With r2SCAN, we obtain for Al$_4$CdSbAs$_3$Se (Pm) (remark: doubtful) an average electron effective mass of 0.19 m_e. Calculations on a neutral vacancy on the aluminum sublattice (next to 3 As and 3 P) in Al$_6$GaP$_3$As$_4$ (P$\bar{1}$) (28-atom supercell) with r2SCAN yield a DOS within ~0.4 eV of E$_F$ of 0.393 states/eV per atom. Calculations on SnTi$_8$ (I4/mmm) with HSE06 yield a DOS within ~0.4 eV of E$_F$ of 0.781 states/eV per atom. With PBEsol, we obtain for a neutral vacancy on the bromine sublattice in PdRb$_2$I$_2$Br$_4$ (I4/mmm) (36-site supercell, all Δμ = 0 relative to the elemental phases) a formation enthalpy of 1.33 eV. With PET-OMat-S+D3(BJ) (machine-learned potential), we obtain for a neutral Zn vacancy (site 1 of 2) in MgHgZn2Te4 (P3m1) (32-atom cell, from the pure elements) a formation enthalpy of 1.75 eV. With BEEF-vdW, we obtain for neutral hydrogen at an interstitial site in Zn$_3$Au$_2$PdZr$_3$ (P$\bar{6}$2m) (27-atom supercell) a DOS within ~0.4 eV of E$_F$ of 0.659 states/eV per atom. With HSE06, we obtain for the (11$\bar{2}$0) face of InAu$_2$La (P6$_3$/mmc) (12.0 Å thin film) (remark: doubtful: it includes the strain energy of another functional's geometry) a surface energy per unit area of 0.92 J/m^2. With HSE06, we obtain for V substituting for Ir in IrO2 (P42/mnm) (1 in 8) (remark: doubtful: the cells may be in different spin or electronic states, so their differences needn't come from the stated change) a DOS within ~0.4 eV of E$_F$ of 0.152 states/eV per atom. With r2SCAN, we obtain for NbLuO$_4$ (I4$_1$/amd) an onset of the high-absorption region (α ≥ 10/μm) of 5.333 eV, an optical reflectivity at a wavelength of 589 nm of 12.72 %, a n(589 nm) of 2.109, an extinction coefficient at 589 nm of 0.000, a n(193 nm) of 2.359 and an extinction coefficient at 193 nm of 0.806. With HSE06, we obtain for Pb2Ge8Se3STe6 (Cm) (remark: doubtful: it includes the strain energy of another functional's geometry) a ΔH$_{mix}$ relative to PbGe$_4$S$_2$Te$_3$ (Cm) and PbGe$_4$Se$_2$Te$_3$ (Cm) of 0.974 meV/atom. With PBEsol, we obtain for strontium-site yttrium in Ag$_2$SrSi$_2$ (I4/mmm) (1/5 substitution) a substitution energy of -0.54 eV. With HISS+SOC, we obtain for boron-site fluorine in VB$_2$ (P$\bar{3}$m1) (1/36 substitution) a DOS within ~0.4 eV of E$_F$ of 0.273 states/eV per atom. With r²SCAN+D4, we obtain for the (010) surface of Ag5Al (Cmmm) (18.1 Å film) (remark: doubtful) a DOS within ~0.2 eV of E$_F$ of 0.305 states/eV per atom. With LDA, we obtain for the (10$\bar{1}$1) face of BiNa$_2$Cs (P$\bar{3}$m1) (8.9 Å thin film) a valence band maximum below the vacuum level of 2.89 eV. Calculations on the (0 0 1) face of Ti$_2$CoSe$_4$ (C2/m) (10.7 Å thin film) with PBEsol+DMFT yield a largest paramagnetic-state d-shell local moment at long times of 0.785 Bohr magnetons, a largest unscreened (instantaneous) d-shell local moment of 1.586 Bohr magnetons and a quasiparticle mass renormalisation of 2.148. Calculations on the (0 1 0) face of CuPdCa$_3$ (P2$_1$/m) (6.3 Å thin film) with r2SCAN yield a surface energy per unit area of 0.73 J/m^2. With r2SCAN, we obtain for IrRuTaSc (F$\bar{4}$3m) a lattice parameter a of 6.359 angstrom. With r2SCAN, we obtain for the (11$\bar{2}$0) face of ZnCuOS (P3m1) (10.0 Å thin film) a DOS within ~0.2 eV of E$_F$ of 0.504 states/eV per atom. With HSE06, we obtain for a neutral vacancy on the molybdenum sublattice in Mo$_3$N$_2$ (C2/c) (30-atom host supercell, Mo-rich regime) (remark: doubtful: it includes the strain energy of another functional's geometry) a formation enthalpy of 0.45 eV. With PET-OMAD-S (machine-learned potential), we obtain for the (10-10) surface of InAl2C (P63/mmc) (10.8 Å film) a surface energy per unit area of 1.19 J/m^2. With N12, we obtain for Ti9Al4Ga2 (Cm) a DOS within ~0.4 eV of E$_F$ of 1.024 states/eV per atom and a highest spin magnetic moment among all atomic sites of 0.006 Bohr magnetons. In experiments on NiTiGe (Pnma), a = 6.244, b = 3.747, c = 7.147 Å (powder, experimental cell quoted from ICSD 53862, on the paper's own axes) and the density is 7.11 g/cm³ (NiTiSi type, 293 K, X-ray density, X-ray diffraction). With r2SCAN, we obtain for NiTiGe (Pnma) a lattice parameter a of 6.232 angstrom, a b lattice parameter of 3.725 angstrom, a unit-cell parameter c of 7.097 angstrom, a density ρ of 7.225 g/cm^3, a mean NN distance of 2.437 angstrom and a shortest interatomic distance d$_{min}$ of 2.353 angstrom. Calculations on the (1 0 0) face of CoCu$_2$Sr$_2$O$_2$Se$_2$ (I4/mmm) (3.9 Å thin film) with LDA+SOC yield a DOS within ~0.2 eV of E$_F$ of 0.576 states/eV per atom, a highest spin magnetic moment among all atomic sites of 2.114 Bohr magnetons and a largest single-atom μ$_{orb}$ (magnitude) of 0.221 Bohr magnetons. Calculations on a neutral native arsenic interstitial in Pb$_2$AsI (R3m) (28-site supercell, all Δμ = 0 relative to the elemental phases) with r²SCAN+SOC (remark: doubtful: it includes the strain energy of another functional's geometry) yield a formation enthalpy of 1.29 eV. With SevenNet-l3i5+D3(BJ) (machine-learned potential), we obtain for SbScO$_3$ (R3m) a volume per atom of 14.7 Å^3/atom. With r2SCAN, we obtain for tantalum-site lead in Pd$_2$Ta (Immm) (1/9 substitution) a lattice parameter a of 2.974 angstrom, a b lattice parameter of 3.756 angstrom, a unit-cell parameter c of 8.491 angstrom, an average distance from the dopant site to its 12 nearest neighbors of 2.868 angstrom and a relative variation of the volume per atom of 1.771 %. With HSE06, we obtain for a neutral boron-on-carbon antisite defect in LaB$_2$C (R$\bar{3}$m) (48-site supercell, all Δμ = 0 relative to the elemental phases) (remark: doubtful: it includes the strain energy of another functional's geometry) a formation enthalpy of 0.74 eV. With PET-OMat-S (machine-learned potential), we obtain for a neutral titanium-on-potassium antisite defect (site 1 of 2) in WTiK$_2$N$_4$ (I$\bar{4}$) (40-site supercell, all Δμ = 0 relative to the elemental phases) a formation enthalpy of 3.01 eV. In experiments on undoped Al2O3 (sapphire, R-3c), the band gap is 9.0 eV. Calculations on aluminum-site manganese in α-Al$_2$O$_3$ (1/16 substitution) with PBEsol yield a computed largest gap near E$_F$ of 1.972 eV and a computed electronic gap between occupied and empty levels of 0.336 eV. Calculations on Fe10Ga5Sn (Immm) with PBEsol+DMFT yield a largest paramagnetic-state d-shell local moment at long times of 1.845 Bohr magnetons and a largest unscreened (instantaneous) d-shell local moment of 2.349 Bohr magnetons. Calculations on Al$_2$ScSi (I$\bar{4}$m2) with PBEsol yield a C$_{13}$ of 43.89 GPa, a C$_{33}$ of 200.0 GPa, a C$_{44}$ of 83.95 GPa, a polycrystalline Poisson's ratio ν (Hill average) of 0.183, a polycrystalline longitudinal elastic wave velocity v$_l$ of 7.868 km/s and a polycrystalline shear wave velocity of 4.902 km/s. With r2SCAN, we obtain for palladium-site zinc (next to 1 In, 6 Pd and 7 Ti) in InPd$_3$Ti$_2$ (P$\bar{3}$m1) (1/18 substitution) a DOS within ~0.4 eV of E$_F$ of 0.783 states/eV per atom.